Task: estimate the optB88-vdW result for rock-salt SrSe (No. 225).
Answer: bulk modulus 45 GPa
In the lab, SrSe (Fm-3m) shows a bulk modulus of 45.2 GPa (powder).

Q: What does LAK give for UB$_{4}$ (No. 127)?
A: The E$_{f}$ is -0.60 eV per atom.
As measured, UB4 (P4/mbm) has a formation enthalpy of -58.7 kcal/mol (298 K).

Task: estimate the B3LYP result for ZnIn2Te4 (I-4).
Answer: computed E$_{g}$^dir 1.79 eV
Experimentally, it has a smallest direct gap of 1.87 eV (reflectivity).

Task: estimate the optB86b-vdW result for CeSn$_{3}$ (No. 221).
Answer: G$_{iso}$ 35.2 GPa, aggregate Young's modulus 88.9 GPa, effective isotropic Poisson ratio 0.263, elastic stiffness c11 94.0 GPa, elastic stiffness c12 46.9 GPa and elastic stiffness c13 46.9 GPa
When it is measured, the Young's modulus is 69 GPa (nanoindentation) and the C11 is 81 GPa.

Q: What does PBE+D3 give for rock-salt CeS?
A: The net magnetization is 0.00 μB per atom.

Q: What does BEEF-vdW give for δ-MoN (P63mc)?
A: The μ$_{spin}$(Mo) is 0.00 μB.

Q: What does optB86b-vdW give for Ca$_{2}$CuO$_{3}$ (No. 71)?
A: The μ$_{spin}$(Cu) is 0.24 μB.
Measurements on it find an ordered moment of 0.1 μB (for Cu, approximate value).

Task: estimate the BLYP result for C14 Laves phase HfMn$_{2}$ (remark: in its own antiferromagnetic order).
Answer: net magnetization 0.00 μB per atom

Task: estimate the BEEF-vdW result for Heusler Co$_{2}$TiSi.
Answer: lattice parameter a 5.761 Å
In experiments on it, a = 5.733 Å (L2_1 Heusler, 300 K).

Task: estimate the revTPSS result for forsterite (Mg$_{2}$SiO$_{4}$).
Answer: G$_{iso}$ 78.7 GPa, aggregate Young's modulus 195 GPa, effective isotropic Poisson ratio 0.240, elastic stiffness c11 193 GPa, elastic stiffness c12 70.0 GPa and elastic stiffness c13 66.9 GPa
Experiment gives it a shear modulus of 82 GPa (forsterite, 298 K, polycrystalline average), a Young's modulus of 201 GPa (orthorhombic, 293 K, polycrystal average from single-crystal data) and a Poisson's ratio of 0.24 (forsterite).

Task: estimate the HSE06+D3 result for BaY$_{2}$ZnO$_{5}$ (No. 62).
Answer: cell volume per atom 13.4 A^3/atom
Experiment gives it a volume of 13.81 Å³/atom (diffraction).

Q: What does HSEsol give for rock-salt MgS (No. 225)?
A: The G$_{iso}$ is 58.1 GPa, the aggregate Young's modulus is 141 GPa, the effective isotropic Poisson ratio is 0.215, the elastic stiffness c11 is 159 GPa, the elastic stiffness c12 is 44.1 GPa and the elastic stiffness c13 is 44.1 GPa.

Q: What does HSE06+D3 give for α-KHF$_{2}$?
A: The E$_{f}$ is -2.43 eV per atom.
As measured, it has a formation enthalpy of -927.7 kJ/mol (298.15 K).

Q: What does HSE06 give for TlInP2Se6 (P-1) (remark: it relaxed far from the starting structure)?
A: The E$_{f}$ is -0.36 eV per atom.

Q: What does r²SCAN0 give for 6H-B Ba$_{3}$NiSb$_{2}$O$_{9}$?
A: The μ$_{spin}$(Ni) is 1.74 μB.

Q: What does r2SCAN give for cubic BaSnO$_{3}$?
A: The bulk modulus is 158 GPa.
Experiment gives it a bulk modulus of 145.8 GPa (polycrystal, 95% dense, ultrasonic pulse-echo).

Task: estimate the RPBE result for CeWO4Cl (Pc).
Answer: μ$_{spin}$(Ce) 0.93 μB

Task: estimate the HSE06+D3 result for C15 LaIr$_{2}$.
Answer: E$_{f}$ -0.83 eV per atom

Task: estimate the PBE0 result for rock-salt CsF (Fm-3m).
Answer: bulk modulus 22 GPa
Experimentally, it has a bulk modulus of 25 GPa (295 K, average of room-temperature measurements in Landolt-Börnstein).

Task: estimate the r²SCAN, harmonic result for gahnite (ZnAl$_{2}$O$_{4}$).
Answer: highest phonon frequency as q → 0 including the nonanalytic term 830 cm^-1

Task: estimate the AM05 result for α-Mn$_{2}$O$_{3}$ (No. 61).
Answer: μ$_{spin}$(Mn) 3.20 μB
In experiments on it, the ordered moment is 4.2 μB (for Mn, 2 K, neutron powder diffraction).

Q: What does PET-MAD (a learned potential that was trained on r²SCAN), at its own relaxed structure and not DFT's give for phase II CsNO$_{3}$?
A: The E$_{f}$ is -1.08 eV per atom.
In experiments on it, the formation enthalpy is -506.1 kJ/mol (298.15 K, National Bureau of Standards evaluation of thermochemical measurements).

Q: What does LC-ωPBE give for RbSb (No. 19) (geometry from r2SCAN plus rVV10 nonlocal correlation)?
A: The computed band gap E$_{g}$ is 5.25 eV.
When it is measured, the band gap is 0.88 eV.

Q: What does HSE06 give for MnP-type IrSi (No. 62)?
A: The E$_{f}$ is -0.85 eV per atom.
Measurements on it find a formation enthalpy of -129 kJ/mol, or -0.667 eV per atom.